First-principles data

Formula  Symmetry  Method  Remark  Result  measured
Mg1 O4 W1  C2/m  G0W0 with the Bethe-Salpeter equation (from r2SCAN)  estimated for the indirect exciton, with the direct one at 4.37 eV  computed G0W0+BSE optical gap 3.80 eV  Mg1 O4 W1 (wolframite, monoclinic, P2/c): band gap = 4.06 eV
B8 Ir6 Ta7  P6/m  r2SCAN, with independent particles  -  imaginary part of the film's refractive index at 193 nm 2.30; 193 nm refractive index (RI) of the film 1.99; thickness for OD 3 at 193 nm 46 nm  -
Mn1 Sc1  P4/mmm  r²SCAN  -  ρ 4.27 g/cc; formation energy with respect to competing phases 55 meV per atom; crystal binding energy relative to isolated atoms 3.68 eV per atom; density of states at the Fermi level 0.76 per eV per atom  -
In3S4  Fd-3m  anisotropic Eliashberg theory in r2SCAN  -  anisotropic Eliashberg Tc (r2SCAN, with any spin-orbit correction) 13.0 K  -